First-principles data

Within DFT (PBEsol), Ba1 Pb1 Sr1 (F-43m) is found to have an enthalpy of formation of -0.51 eV per atom. Within rMS-RPBEl, Rb2PdAs2 (Cmcm) is found to have an enthalpy of formation of -0.52 eV per atom. Within DFT (PBEsol), Al2 O1 Se3 Tl2 (P3m1) is found to have an enthalpy of formation of -0.80 eV per atom. Pb2CdSnTe4 (P2/m) was studied in HSE06 hybrid DFT, where its enthalpy of formation equals -0.39 eV per atom. Within DFT-LDA, PdIn (P63/mmc) is found to have an enthalpy of formation of -0.46 eV per atom. When PdIn (Pm-3m) is measured, the formation enthalpy is -122.8 kJ/mol (powder, 320 K, liquid-tin solution calorimetry). Within HSE06 hybrid DFT, Be1 Se4 Zn3 (Pm) (remark: doubtful: it includes the strain energy of another functional's geometry) is found to have an enthalpy of formation of -0.86 eV per atom. IrRu3 (Pmmm) was studied in DFT (PBEsol), where its enthalpy of formation equals 0.03 eV per atom. CaPbF6 (calcium hexafluoroplumbate) (R-3) was studied in DFT (PBEsol), where its enthalpy of formation equals -2.57 eV per atom.